First-principles data

Within r2SCAN+D3(BJ), C6F6 (P21/c, no. 14) is found to have a mean atomic volume of 11.9 Å3/atom. Experiment gives C6F6 (I41/a) a volume of 12.62 Å³/atom (125 K, diffraction).
La2BiTe (Cmme, no. 67) (+1.5% (001) biaxial strain) was studied in PET-OMat-S (machine-learned potential), where its mean atomic volume equals 36.1 Å3/atom.
Within DFT-r2SCAN, FeNi9Zn2 (P4/mmm, no. 123) (P = 5 GPa) is found to have a mean atomic volume of 10.7 Å3/atom.
Within r2SCAN+D3(BJ), C4H9Cl2F3O3PSeSb (P21/c, no. 14) is found to have a mean atomic volume of 14.0 Å3/atom.
Within DFT-HSE06, NbPt2Al3 (P4/mmm, no. 123) is found to have a mean atomic volume of 15.0 Å3/atom.
NaLuSe2 (R-3m, no. 166) was studied in PET-OMat-S (machine-learned potential), where its mean atomic volume equals 25.1 Å3/atom.
Within DFT-r2SCAN, ScBiFe2O6 (R3) (spins alternating (0001) planes) is found to have a mean atomic volume of 11.6 Å3/atom.
Within DFT-r2SCAN, YSc4Ir5 (P4/mmm) (+1.6% biaxial strain in the (001) plane) is found to have a mean atomic volume of 17.6 Å3/atom.
Within PET-OMat-S (machine-learned potential), Ba2TiSnO6 (P4/mmm, no. 123) (ε_[001] = +1.5%, uniaxial) is found to have a mean atomic volume of 14.0 Å3/atom.
Ga2SbNAs2 (P3m1) was studied in DFT-r2SCAN, where its mean atomic volume equals 20.1 Å3/atom.
Sn4S2OSe3Te2 (Pm, no. 6) (+2.4% (001) biaxial strain) was studied in rev-vdW-DF2, where its mean atomic volume equals 25.9 Å3/atom.
Within DFT-PBEsol, CoAu5In2Bi2 (P3m1) (at 0.5 GPa) is found to have a mean atomic volume of 21.1 Å3/atom.
SrPdH6 (R-3m, no. 166) was studied in DFT-r2SCAN, where its mean atomic volume equals 10.4 Å3/atom.
Within SevenNet-0 (machine-learned potential), Heusler MnCo2Ge (-1% (111) biaxial strain) is found to have a mean atomic volume of 11.7 Å3/atom.
Within DFT-r2SCAN, Ni2GeO4 (Fd-3m, no. 227) (P = 2.5 GPa) is found to have a mean atomic volume of 9.8 Å3/atom.
MgLi2SiS4 (I-42m) was studied in MACE-MPA-0 (machine-learned potential), where its mean atomic volume equals 20.2 Å3/atom.